Rb2UTiO6 (No. 160) | r2SCAN | electronic dielectric constant: 5.73 | frequency of the lowest-lying optic mode at the zone centre: 103 1/cm | highest zone-centre phonon wavenumber with the longitudinal-optical (LO) correction: 781 1/cm | lowest IR-active phonon frequency: 103 1/cm | Δn(0): 4.25
B2SO6 (C2) | r2SCAN+rVV10 | minimum optical vibrational frequency: 135 1/cm | highest zone-centre phonon wavenumber with the longitudinal-optical (LO) correction: 1485 1/cm | total width Δω of the hyperbolic spectral ranges: 919 1/cm | lowest IR-active phonon frequency: 135 1/cm
C14 Laves phase ZrTc2 | r2SCAN, from the optical spectrum | ħω_p (Drude): 3.89 eV
MgHfGe2Te6 (No. 146) | r2SCAN+rVV10 | E_form: -0.52 eV atom⁻¹
LiYCSe (C2/m) | r2SCAN+rVV10 | E_form: -1.24 eV atom⁻¹
Bi13O20 (No. 146) | HSE06 | calculated bandgap energy: 2.38 eV
LuNi (No. 62) | r2SCAN, for the best-conducting or the mean polarisation | energy of the first plasmon for the polarisation of highest conductivity or averaged over polarisations: 14.33 eV
PtCdSn (F-43m) | r2SCAN+rVV10 | solar absorptance of a flat surface: 25 % | middle principal plasma frequency normalised by the highest: 1
RuIrSb2 (P21/c) | r2SCAN | net magnetization: 0.00 Bohr magnetons per atom
Ti2VAu (No. 131) | r2SCAN+rVV10, for the best-conducting or the mean polarisation | energy of the first plasmon for the polarisation of highest conductivity or averaged over polarisations: 13.74 eV
orthorhombic stannous chloride (No. 62) | r2SCAN | electronic dielectric constant: 4.34 | frequency of the lowest-lying optic mode at the zone centre: 11 1/cm | highest zone-centre phonon wavenumber with the longitudinal-optical (LO) correction: 268 1/cm
LiCdBSe3 (No. 9) | DD-r2SCANH with spin-orbit coupling | calculated bandgap energy: 3.77 eV
CaInN (No. 186) | r2SCAN+rVV10 | net magnetization: 0.00 Bohr magnetons per atom
ordered Hg0.2Zn0.8Te (No. 44), temperature: 300, bands: hse06, carriers: electrons, doping: 19 | strained cells' levels (r2SCAN, without spin-orbit coupling) | deformation potential constant E1 for electrons: 6.9 eV
KNa2AgBr4 (No. 119) | r2SCAN+rVV10 | net magnetization: 0.00 Bohr magnetons per atom
Si3(BO3)N3 (No. 176) | r2SCAN | E_form: -1.96 eV atom⁻¹
hafnium disulfide (No. 29) | r2SCAN+rVV10 | density ρ: 6.87 g cm⁻³ | cohesive energy: 5.97 eV atom⁻¹; vs experiment: HfS2 (P-3m1): density = 6.18 g/cm³ (pycnometry)
Lu6MoSb2 (No. 189) | r2SCAN+rVV10 | current spin polarization (I_maj − I_min)/(I_maj + I_min): 0.0 % | root mean square Fermi velocity: 2.30 10⁵ m/s | minimum directional plasma frequency: 0.83 eV | product of bulk resistivity and electron mean free path: 100.7 10⁻¹⁶ Ω m² | ρ0λ along the optimal transport axis: 82.5 10⁻¹⁶ Ω m² | resistivity–mean free path product along the least favorable axis: 180.0 10⁻¹⁶ Ω m²
Zn2(NH2)F3 (No. 17) | r2SCAN+rVV10 | density ρ: 3.84 g cm⁻³ | cohesive energy: 3.53 eV atom⁻¹
K2TiO2S (No. 15) | HSE06 | E_form: -2.23 eV atom⁻¹
TlAgHgI4 (No. 82) | r2SCAN with spin-orbit coupling | single-axis share of the spin texture at the conduction band minimum in r²SCAN: 50 % | r2SCAN spin splitting at the conduction band minimum: 8 meV | fraction of the valence-band-edge spin texture along a single axis (r2SCAN): 50 % | spin splitting at the top of the valence band with the r2SCAN meta-GGA: 46 meV | linear-in-k spin-splitting parameter of the conduction band edge from r²SCAN: 0.18 eV Å
MgTaN2 (No. 141) | r2SCAN | net magnetization: 0.00 Bohr magnetons per atom
monoclinic potassium hexachlorotellurate | r2SCAN+rVV10 | cell volume per atom: 28.4 Å^3/atom; vs experiment: K2TeCl6 (Fm-3m): volume = 28.96 Å³/atom (diffraction)
Ca2HfNF5 (No. 44) | r2SCAN | E_form: -3.60 eV atom⁻¹
PbVO4 (No. 141) | r2SCAN | cell volume per atom: 14.0 Å^3/atom
AgCrGeS4 (Imma) | r2SCAN | net magnetization: 0.00 Bohr magnetons per atom
LiVO2 (No. 141) | r2SCAN+U | density ρ: 4.25 g cm⁻³ | energy relative to the most stable decomposition products: 20 meV/atom; vs experiment: LiVO2 (R-3m): density = 4.4 g/cm³
TiVP (Pnma) | r2SCAN | current spin polarization (I_maj − I_min)/(I_maj + I_min): 0.0 % | minimum directional plasma frequency: 2.48 eV | maximum plasma frequency over all directions: 2.91 eV | product of bulk resistivity and electron mean free path: 21.3 10⁻¹⁶ Ω m² | ρ0λ along the optimal transport axis: 19.4 10⁻¹⁶ Ω m² | resistivity–mean free path product along the least favorable axis: 25.4 10⁻¹⁶ Ω m²
Re3BeAlSi4 (No. 5) | r2SCAN | net magnetization: 0.00 Bohr magnetons per atom
titanium pyroarsenate (No. 15) | r2SCAN | r2SCAN-BTE phonon thermal conductivity at room temperature, maximised over all directions: 8.16 W m⁻¹ K⁻¹ | phonon MFP at 50% of cumulative κL at room temperature from the Boltzmann transport equation with r2SCAN: 40.2 nm | direction-averaged phonon thermal conductivity of the isotopically pure crystal at room temperature from the Boltzmann transport equation with r2SCAN: 6.60 W m⁻¹ K⁻¹ | r2SCAN BTE 4ph share of heat-carrying phonon scattering at room temperature: 11 %
Cs2PdAuCl5 (No. 123) | a calculation of effective masses (r2SCAN on HSE06's structure, without spin-orbit coupling) | ⟨mh*⟩: 3.48 m0 | electron effective mass for density of states calculations: 0.33 m0 | lightest principal electron mass: 0.23 m0 | m*e along the heaviest axis: 0.41 m0 | vertical energy gap from the conduction band edge to the next band up: 2.74 eV | density of states effective mass of holes mdh: 3.38 m0
URuGe (Pnma), no spin | r2SCAN | density ρ: 12.17 g cm⁻³ | cohesive energy: 5.64 eV atom⁻¹ | electronic density of states at the Fermi level N(EF): 1.498 per eV per atom